Calculated properties

SevenNet-l3i5 (machine-learned potential) predicts that CrZrN2 (P4/mmm) has a bulk modulus of 227 GPa.
PBE+D3(BJ) predicts that B2NP (P-6m2) has a bulk modulus of 91 GPa.
SevenNet-l3i5 (machine-learned potential) predicts that Zn4CdMg3O8 (Pm) has a bulk modulus of 118 GPa.
DFT-PBEsol predicts that MgSiN2 (P3m1) has a bulk modulus of 159 GPa. Experiment gives MgSiN2 (Pna21) a bulk modulus of 184 GPa (powder).
DFT-PBE predicts that PbSn (Fm-3m) has a bulk modulus of 41 GPa.
SevenNet-0 (machine-learned potential) predicts that Ni4GeSi3 (P21/m) has a bulk modulus of 156 GPa.
DFT-PBEsol predicts that β-GaLiO2 has a bulk modulus of 90 GPa.
DFT-PBE predicts that Sn3PtS8 (R-3m) has a bulk modulus of 40 GPa.
DFT-PBE predicts that B20 RuSi has a bulk modulus of 206 GPa.
PET-OMat-S (machine-learned potential) gives CoIrSi2 (Pmn21) a bulk modulus of 196 GPa.
PET-OMAD-S (machine-learned potential) predicts that In3Ga2AlP6 (C222) (on the lattice of In3Ga2AlAs6) has a bulk modulus of 42 GPa.
Stillinger-Weber (force field) predicts that Zn3HgSe2Te2 (P3m1) has a bulk modulus of 63 GPa.
DFT-PBEsol gives Al2BaTe4 (I422) a bulk modulus of 26 GPa.
GFN1-xTB (tight binding) predicts that SnGe (P63mc) has a bulk modulus of 65 GPa.
rigid-ion Morse (force field) predicts that Zn2SnSiO6 (R3) has a bulk modulus of 159 GPa.
DFT-PBE gives rock-salt HgTe (Fm-3m) (started as R-3m) a bulk modulus of 47 GPa. Measurements on HgTe (F-43m) find a bulk modulus of 45.5 GPa.
PET-MAD-S 1.6 (machine-learned potential) gives Nb5CN4 (R-3m) a bulk modulus of 272 GPa.
MACE-MPA-0 (machine-learned potential) predicts that TaAlPb2O6 (P4/mmm) has a bulk modulus of 170 GPa.
SevenNet-0 (machine-learned potential) predicts that Ca2Sr2Sb2O (Imm2) has a bulk modulus of 38 GPa.
PET-OMat-S+D3(BJ) (machine-learned potential) predicts that Ga2AlPAs2 (Imm2) has a bulk modulus of 73 GPa.
PET-OMAD-S (machine-learned potential) predicts that Be2Zn3Se2Te3 (R3m) has a bulk modulus of 57 GPa.
MACE-MPA-0 (machine-learned potential) predicts that NbMoN (P3m1) has a bulk modulus of 256 GPa.
MACE-MPA-0 (machine-learned potential) predicts that ZrHfCa2O6 (P4/mmm) has a bulk modulus of 166 GPa.
MACE-MPA-0 (machine-learned potential) gives OsTaBa2O6 (P4/mmm) a bulk modulus of 168 GPa.